vysotskite (PdS) [P4$_2$/m], 6 GPa / LAK / computed band gap: 0.3 eV [experiment: PdS (P42/m): band gap = 1.6 eV (approximate, n-type)]
InBN$_2$ [P3m1] / SevenNet-0 (machine-learned potential) / mean atomic volume: 11 Å3/atom
Y2ScAlO6 [P-6m2] / HSEsol / computed minimum direct band gap: 4.828 eV
MoSe$_3$ [Imma] / PET-OMAD-S (machine-learned potential) / mean atomic volume: 22 Å3/atom
Mn2AsBr [#156], P = 4 GPa / rVV10 / relative volume variation: -13.41 %
HP3-SiS$_2$ / optB88-vdW (remark: without LO-TO splitting) / ω$_{max}$(Γ): 527 cm^-1 [experiment: SiS2 (bulk chain structure of edge-sharing tetrahedra, Ibam): highest zone-centre phonon = 630 cm⁻¹ (Raman)]
WMoO6 [Amm2], -2% biaxial strain in the (001) plane / PBEsol / min. optical phonon freq. at Γ (imag. as negative): 72.26 cm^-1
Pt$_6$CuAl [P4/mmm] / MACE-MPA-0 (machine-learned potential) / mean atomic volume: 15 Å3/atom
TiTa2Nb2Ru5 [P4/mmm], -1.5% biaxial strain in the (001) plane / LDA / density of states N(E) averaged over approximately E$_F$ ± 0.2 eV: 0.859 states/eV per atom
ordered Ge$_{0.4}$Si$_{0.6}$ [Imm2] / PBE / compression modulus: 77 GPa
GeSi2N4 [Pm], +1% uniaxial strain along [100] / PET-OMAD-S (machine-learned potential) / E$_{strained}$ − E$_{unstrained}$: 0.929 meV/atom / σ$_{uniaxial}$ (tensile > 0): 2.641 GPa
AuZnH$_2$ [P4/mmm] / PET-OMAD-S (machine-learned potential) (remark: doubtful: it relaxed to a cell whose proportions differ from the given one's by over 8%; without LO-TO splitting) / ω$_{max}$(Γ): 2233 cm^-1
SrTiO$_3$ [R3m], +1.5% biaxial strain parallel to (11$\bar{2}$0) / PBE (remark: doubtful: the cells may differ in a second way, such as a distortion that only some of them made, so their differences needn't come from the stated change) / ⟨d$_{NN}$⟩: 2.043 Å / shortest center-to-vertex distance in the O coordination polyhedron: 1.874 Å / first-shell O bond distance (max.): 2.144 Å / strain along the (11$\bar{2}$0) plane normal: -0.773 %
HfSi$_2$N$_4$ [Cc], -1.2% uniaxial strain parallel to [100] / PBE0@PBE / computed minimum direct band gap: 3.994 eV
TaW$_2$Mo$_2$C$_5$ [P$\bar{6}$m2], P$\bar{6}$m2 ordering, 7% unlike pairs / revPBE (remark: doubtful: it includes the strain energy of another functional's geometry) / energy relative to the P3m1 ordering with 20% unlike pairs: -0.325 meV/atom
Co$_3$Pd$_3$Sb$_2$ [P4mm] / PET-OMat-S (machine-learned potential) / compression modulus: 137 GPa
GeSi$_2$C$_2$Sn [P3m1] / PET-OMAD-S (machine-learned potential) / min. optical phonon freq. at Γ (imag. as negative): 78.93 cm^-1
MgGe$_2$SnTe$_5$ [P3m1], -0.5% uniaxial strain parallel to [0001] / rev-vdW-DF2 / unit-cell parameter a: 4.266 Å / lattice constant c: 16.24 Å / theoretical density: 6.010 g/cm^3 / ⟨d$_{NN}$⟩: 2.935 Å / shortest center-to-vertex distance in the Te coordination polyhedron: 2.832 Å / first-shell Te bond distance (max.): 3.249 Å
baddeleyite-type TiO$_2$ [P2$_1$/c] / PBE / computed minimum direct band gap: 2.307 eV [experiment: TiO2 (anatase, I41/amd): smallest direct gap = 3.5 eV]
rock-salt ZrN [Fm-3m] / rSCAN / density of states N(E) averaged over approximately E$_F$ ± 0.2 eV: 0.313 states/eV per atom / average Fermi velocity: 10.75 10⁵ m/s
Au$_4$InBi [P$\bar{6}$m2] / PBEsol / theoretical density: 15.30 g/cm^3 / ⟨d$_{NN}$⟩: 2.827 Å / unit-cell parameter a: 4.901 Å / lattice constant c: 5.800 Å / average Au-site bond length (first coordination sphere): 3.016 Å
ordered Ge$_{0.5}$Si$_{0.5}$C [P$\bar{4}$m2] / PBEsol (remark: without LO-TO splitting) / ω$_{max}$(Γ): 778 cm^-1
TiN / r2SCAN / mean atomic volume: 10 Å3/atom [experiment: volume = 9.51 Å³/atom (diffraction)]
WMoS4 [P-6m2], -1% biaxial strain in the (0001) plane / PBE+D3(BJ) (remark: without LO-TO splitting) / ω$_{max}$(Γ): 472 cm^-1
In$_4$GaSbAs$_4$ [I$\bar{4}$m2] / PBE / heat of formation: -0.2 eV/atom
BiAsTa2O4S4, atomically thin sheet / HSE06 / computed band gap: 3.2 eV
HfPtSi [Pnma], +1% biaxial strain parallel to (001) / PBEsol (remark: without LO-TO splitting) / ω$_{max}$(Γ): 390 cm^-1
ZnAl$_2$S$_4$, ultrathin sheet / PBE (remark: doubtful) / E$_{vac}$ − E$_F$: 6.5 eV
Zr5C2N3 [R-3m] / r2SCAN / density of states N(E) averaged over approximately E$_F$ ± 0.2 eV: 0.238 states/eV per atom
KAg$_2$SbS$_4$ [I$\bar{4}$2m] / PBE / computed minimum direct band gap: 1.130 eV
CdSnO$_2$ [P2$_1$/m] / r2SCAN / computed minimum direct band gap: 1.292 eV
VSn$_2$S$_6$ [P$\bar{3}$m1], +3% uniaxial strain parallel to [0001] / r2SCAN+rVV10 / density of states N(E) averaged over approximately E$_F$ ± 0.2 eV: 0.263 states/eV per atom / spin polarization near the Fermi level: 95.53 % / maximum site-projected spin moment: 1.330 μB